DFT (r2SCAN) run on rhombohedral silver scandium selenide AgScSe₂ [R3̄m, rhombohedral] finished: volume = 23 Å³ per atom
DFT (r2SCAN) run on Li2SrSiO4 [I-42m] finished: shear modulus = 56 GPa, Young's modulus = 142 GPa
r2SCAN+U run on tetragonal barium calcium titanium oxide BaCaTi₂O₅ [P4/mmm, tetragonal] finished: volume = 13 Å³ per atom
a study of an altermagnet's splitting in HSE06 (with r2SCAN+U's k-mesh correction) run on monoclinic rubidium manganese fluoride RbMnF₅ [C2/c, monoclinic] (remark: from a coarse k-mesh) finished: mean altermagnetic splitting in HSE06 = 0.017 eV
r2SCAN+U run on rhombohedral rubidium chromium chloride Rb₃Cr₂Cl₉ [R3m, rhombohedral] finished: largest atomic moment = 2.69 μB, magnetisation = 0.00 T, lead of parallel spins over the best other order = -2 meV per magnetic atom
DFT (r2SCAN) run on NaCa3RuO6 [R-3c] finished: density = 4.15 g/cm³, energy above competing phases = -28 meV/atom, cohesive energy = 5.25 eV/atom
r2SCAN+U run on tetragonal potassium cobalt oxide K₅Co₃O₈ [I4̄, tetragonal] (remark: the magnetic order is undecided) finished: net magnetic moment = 0.4 μB per atom
r2SCAN+rVV10 run on orthorhombic Li₂CoBr₂Cl₂ [Imma, orthorhombic] finished: net magnetic moment = 0.0 μB per atom
LAK run on rhombohedral lithium phosphide [R3m, rhombohedral] finished: density = 1.49 g/cm³ [measured: Li3P (Na3As type, P63/mmc): density = 1.43 g/cm³ (298 K)]
hybrid DFT (HSE06) run on hexagonal potassium tantalum sulfide KTaS₃ [P6₃mc, hexagonal] finished: calculated band gap = 0.8 eV
r2SCAN+U run on cubic thallium barium uranium oxide TlBa₂UO₆ [Fm3̄m, cubic], spin-restricted finished: volume = 17 Å³ per atom
r2SCAN+rVV10 run on CaPb2Sb2 [R-3m] finished: formation energy = -0.5 eV per atom
r2SCAN+U+rVV10 run on orthorhombic iron(II) bromide [Pnma, orthorhombic] finished: volume = 25 Å³ per atom [measured: FeBr2 (P-3m1): volume = 25.63 Å³/atom (293 K, diffraction)]
r2SCAN+rVV10 run on Co5S4Br2 [P-4m2] finished: largest atomic moment = 2.28 μB, magnetisation = 0.00 T, lead of parallel spins over the best other order = -187 meV per magnetic atom
DFT (r2SCAN) run on orthorhombic lanthanum silver oxide La₂AgO₄ [Cmce, orthorhombic] finished: volume = 16 Å³ per atom
hybrid DFT (HSE06) run on MgSO4 [P-43m] finished: formation energy = -1.9 eV per atom [measured: MgSO4 (orthorhombic): formation enthalpy = -1284.9 kJ/mol (298 K)]
hybrid DFT (HSE06) run on monoclinic HfTi₂N₃Cl₃ [P2/c, monoclinic] finished: calculated band gap = 2.0 eV
r2SCAN+U run on trigonal potassium thallium vanadium oxide KTlVO₄ [P3̄m1, trigonal], spin-restricted finished: formation energy = -2.0 eV per atom
hybrid DFT (HSE06) run on Rb2AuGaCl6 [Fm-3m] finished: calculated least direct gap = 0.57 eV
DFT (r2SCAN) run on monoclinic yttrium scandium rhodium selenide Y₂ScRhSe₆ [P2₁/c, monoclinic] finished: volume = 23 Å³ per atom
r2SCAN+U run on orthorhombic calcium nickel oxide CaNiO₃ [Pnma, orthorhombic] finished: volume = 11 Å³ per atom
DFT (r2SCAN) run on cubic Li-Th-Ir compound LiThIr₂ [Fm3̄m, cubic], spin-restricted finished: volume = 18 Å³ per atom
DFT (r2SCAN) run on cubic OsTeSe [P2₁3, cubic] finished: density = 10.97 g/cm³, energy above competing phases = 25 meV/atom, cohesive energy = 4.49 eV/atom
DFT (r2SCAN) run on cubic Zr-Pt-Ga compound Zr₄PtGa₁₂ [Im3̄m, cubic] finished: formation energy = -0.5 eV per atom
DFT (PBE) run on AlTaO4 [Pnc2] finished: density = 7.25 g/cm³, energy above competing phases = 57 meV/atom, cohesive energy = 6.88 eV/atom [measured: AlTaO4 (alumotantite, Pbcn): density = 7.47 g/cm³]
DFT (PBE) run on trigonal Dy-Rh-Be compound DyRh₂Be₂ [P3̄m1, trigonal] finished: formation energy = -0.3 eV per atom
DFT (r2SCAN) run on trigonal Co₂ZnGeSi [P3m1, trigonal] finished: net magnetic moment = 0.0 μB per atom
rev-vdW-DF2 run on hexagonal magnesium hydroxychloride [P6₃mc, hexagonal] finished: calculated band gap = 4.3 eV
DFT (r2SCAN) run on BaAlSiH [P3m1] finished: density = 3.78 g/cm³, energy above competing phases = -75 meV/atom, cohesive energy = 3.70 eV/atom
r2SCAN+rVV10 run on BaSrHf2O6 [Imm2] finished: formation energy = -3.7 eV per atom
r2SCAN+rVV10 run on orthorhombic lithium vanadium fluoride LiV₂F₇ [Immm, orthorhombic] finished: formation energy = -3.1 eV per atom
r2SCAN+rVV10 run on tetragonal PaPS [I4/mmm, tetragonal] finished: density = 8.48 g/cm³, energy above competing phases = 6 meV/atom, cohesive energy = 6.04 eV/atom, states at Fermi level = 0.91 per eV per atom